DFT results

1. TiHf3C3N (No. 160): MACE-MPA-0 (machine-learned potential) elastic constant C44 182.1 GPa
2. BeZnS2 (No. 122): SevenNet-0 (machine-learned potential) elastic constant C44 50.93 GPa, Voigt-Reuss-Hill Poisson ratio ν_VRH 0.284, isotropic aggregate V_P 6.153 km s⁻¹, transverse elastic wave velocity in the polycrystal 3.382 km s⁻¹, elastic-constant Debye temperature T_D 435.4 K
3. SiGe (No. 156): GFN1-xTB (tight binding) elastic constant C44 31.60 GPa
4. RhNi2 (P-3m1): MACE-MPA-0 (machine-learned potential) elastic constant C44 96.50 GPa, Voigt-Reuss-Hill Poisson ratio ν_VRH 0.297, isotropic aggregate V_P 6.020 km s⁻¹, transverse elastic wave velocity in the polycrystal 3.235 km s⁻¹, elastic-constant Debye temperature T_D 466.1 K
5. ZrZn2Al (P4/mmm): MACE-MPA-0 (machine-learned potential) elastic constant C44 89.85 GPa, Voigt-Reuss-Hill Poisson ratio ν_VRH 0.234, isotropic aggregate V_P 6.038 km s⁻¹, transverse elastic wave velocity in the polycrystal 3.559 km s⁻¹, elastic-constant Debye temperature T_D 458.4 K
6. ScGaN2 (No. 166), lattice parameters set to InGaN2 values: MACE-MPA-0 (machine-learned potential) elastic constant C44 38.56 GPa, Voigt-Reuss-Hill Poisson ratio ν_VRH 0.346, isotropic aggregate V_P 6.116 km s⁻¹, transverse elastic wave velocity in the polycrystal 2.968 km s⁻¹, elastic-constant Debye temperature T_D 442.4 K
7. Au2CuAl (I-4m2): PET-MAD-S 1.6 (machine-learned potential) elastic constant C44 19.04 GPa, Voigt-Reuss-Hill Poisson ratio ν_VRH 0.423
8. RuAu4 (No. 166): SevenNet-0 (machine-learned potential) elastic constant C44 11.12 GPa, Voigt-Reuss-Hill Poisson ratio ν_VRH 0.411, isotropic aggregate V_P 3.015 km s⁻¹, transverse elastic wave velocity in the polycrystal 1.173 km s⁻¹, elastic-constant Debye temperature T_D 153.7 K
9. GaLuO3 (No. 146): PET-MAD-S 1.6 (machine-learned potential) elastic constant C44 40.12 GPa
10. rock salt TiN (No. 225): DFT (LDA) elastic constant C44 179.6 GPa, Voigt-Reuss-Hill Poisson ratio ν_VRH 0.230, isotropic aggregate V_P 10.39 km s⁻¹, transverse elastic wave velocity in the polycrystal 6.151 km s⁻¹, elastic-constant Debye temperature T_D 972.4 K [measured: C44 163 GPa (cubic), Poisson's ratio 0.19 (polycrystal, 298 K), longitudinal speed of sound 9.4 km/s (Brillouin scattering), transverse speed of sound 5.72 km/s (Brillouin scattering), Debye temperature 636 K (B1, calorimetric, computed per mole of metal atoms only, low-temperature specific heat)]
11. wurtzite InN: GFN1-xTB (tight binding) elastic constant C44 22.83 GPa, Voigt-Reuss-Hill Poisson ratio ν_VRH 0.335, calculated Vickers hardness (empirical relation) 4.312 GPa, isotropic aggregate V_P 4.326 km s⁻¹, transverse elastic wave velocity in the polycrystal 2.156 km s⁻¹, elastic-constant Debye temperature T_D 277.9 K [measured: Vickers hardness 11.2 GPa, Debye temperature 660 K (wurtzite, calorimetric, calorimetry); InN (P63mc): C44 55 GPa (film, grazing-incidence inelastic x-ray scattering)]
12. bcc Mo: DFT-PBEsol elastic constant C44 109.5 GPa [measured: C44 108.9 GPa (bcc, 298 K)]
13. InGaSb2 (No. 156): DFT-PBEsol elastic constant C44 19.78 GPa
14. SnSi3 (P3m1): GFN1-xTB (tight binding) elastic constant C44 23.53 GPa, Voigt-Reuss-Hill Poisson ratio ν_VRH 0.317, calculated Vickers hardness (empirical relation) 4.659 GPa, isotropic aggregate V_P 5.739 km s⁻¹, transverse elastic wave velocity in the polycrystal 2.972 km s⁻¹, elastic-constant Debye temperature T_D 342.8 K
15. LaSb2As3 (No. 187): DFT-PBE elastic constant C44 42.02 GPa, Voigt-Reuss-Hill Poisson ratio ν_VRH 0.287, isotropic aggregate V_P 3.979 km s⁻¹, transverse elastic wave velocity in the polycrystal 2.177 km s⁻¹, elastic-constant Debye temperature T_D 241.3 K
16. Ca2TiSnO6 (No. 123): rigid-ion Morse (force field) elastic constant C44 96.83 GPa, Voigt-Reuss-Hill Poisson ratio ν_VRH 0.251, isotropic aggregate V_P 8.004 km s⁻¹, transverse elastic wave velocity in the polycrystal 4.612 km s⁻¹, elastic-constant Debye temperature T_D 662.5 K
17. NbZr3O8 (No. 139): DFT-r2SCAN elastic constant C44 72.05 GPa, Voigt-Reuss-Hill Poisson ratio ν_VRH 0.315, isotropic aggregate V_P 8.061 km s⁻¹, transverse elastic wave velocity in the polycrystal 4.191 km s⁻¹, elastic-constant Debye temperature T_D 631.4 K
18. B2 CoFe: DFT-PBEsol elastic constant C44 151.6 GPa, largest on-site spin moment 2.725 Bohr magnetons [measured: ordered moment 2.9 μB (for Fe, ordered alloy, neutron diffraction and magnetometer)]
19. ScZnInO4 (No. 160): MACE-MPA-0 (machine-learned potential) elastic constant C44 52.47 GPa, Voigt-Reuss-Hill Poisson ratio ν_VRH 0.341, isotropic aggregate V_P 6.189 km s⁻¹, transverse elastic wave velocity in the polycrystal 3.042 km s⁻¹, elastic-constant Debye temperature T_D 430.2 K
20. Mn3Fe3Ni4 (P4/mmm): MEAM (force field) elastic constant C44 72.35 GPa
21. Heusler TiRu2Al (Fm-3m): DFT-r2SCAN elastic constant C44 98.99 GPa, Voigt-Reuss-Hill Poisson ratio ν_VRH 0.306, isotropic aggregate V_P 6.592 km s⁻¹, transverse elastic wave velocity in the polycrystal 3.487 km s⁻¹, elastic-constant Debye temperature T_D 483.1 K
22. TlGa3AlAs5 (No. 160): PET-MAD-S 1.6+D3(BJ) (machine-learned potential) elastic constant C44 30.15 GPa, Voigt-Reuss-Hill Poisson ratio ν_VRH 0.266, isotropic aggregate V_P 4.375 km s⁻¹, transverse elastic wave velocity in the polycrystal 2.470 km s⁻¹, elastic-constant Debye temperature T_D 283.8 K
23. Sr3SSe2 (P-6m2), on the lattice of Ca3SSe2: PET-OMat-S+D3(BJ) (machine-learned potential) elastic constant C44 62.29 GPa
24. Bi2PbSnO6 (No. 148): SevenNet-l3i5 (machine-learned potential) elastic constant C44 28.97 GPa, Voigt-Reuss-Hill Poisson ratio ν_VRH 0.298, isotropic aggregate V_P 3.500 km s⁻¹, transverse elastic wave velocity in the polycrystal 1.877 km s⁻¹, elastic-constant Debye temperature T_D 242.9 K
25. Rb2NiO2 (No. 139): DFT-PBEsol elastic constant C44 9.42 GPa, largest on-site spin moment 1.191 Bohr magnetons, Voigt-Reuss-Hill Poisson ratio ν_VRH 0.302, isotropic aggregate V_P 3.408 km s⁻¹, transverse elastic wave velocity in the polycrystal 1.814 km s⁻¹, elastic-constant Debye temperature T_D 215.1 K
26. MoRu2Al (No. 225): optB88-vdW elastic constant C44 101.6 GPa, Voigt-Reuss-Hill Poisson ratio ν_VRH 0.361, isotropic aggregate V_P 6.035 km s⁻¹, transverse elastic wave velocity in the polycrystal 2.813 km s⁻¹, elastic-constant Debye temperature T_D 388.5 K
27. RuCuTi2 (No. 123): PET-OMat-S (machine-learned potential) elastic constant C44 63.33 GPa, Voigt-Reuss-Hill Poisson ratio ν_VRH 0.331, isotropic aggregate V_P 5.666 km s⁻¹, transverse elastic wave velocity in the polycrystal 2.846 km s⁻¹, elastic-constant Debye temperature T_D 389.1 K
28. HfZrN2 (No. 123): SevenNet-l3i5 (machine-learned potential) elastic constant C44 93.74 GPa, Voigt-Reuss-Hill Poisson ratio ν_VRH 0.295, isotropic aggregate V_P 6.343 km s⁻¹, transverse elastic wave velocity in the polycrystal 3.420 km s⁻¹, elastic-constant Debye temperature T_D 497.0 K
29. MoWCo6 (No. 187): PET-OMat-S (machine-learned potential) elastic constant C44 115.9 GPa
30. InGaN2 (No. 115): rev-vdW-DF2 elastic constant C44 98.65 GPa, Voigt-Reuss-Hill Poisson ratio ν_VRH 0.293, calculated Vickers hardness (empirical relation) 10.44 GPa, isotropic aggregate V_P 6.095 km s⁻¹, transverse elastic wave velocity in the polycrystal 3.295 km s⁻¹, elastic-constant Debye temperature T_D 455.9 K
31. AlB4Sb5 (R3m): PET-MAD-S 1.6 (machine-learned potential) elastic constant C44 50.10 GPa
32. PbZnSe2 (No. 166): PET-OMAD-S (machine-learned potential) elastic constant C44 26.04 GPa, Voigt-Reuss-Hill Poisson ratio ν_VRH 0.353, isotropic aggregate V_P 3.372 km s⁻¹, transverse elastic wave velocity in the polycrystal 1.608 km s⁻¹, elastic-constant Debye temperature T_D 189.6 K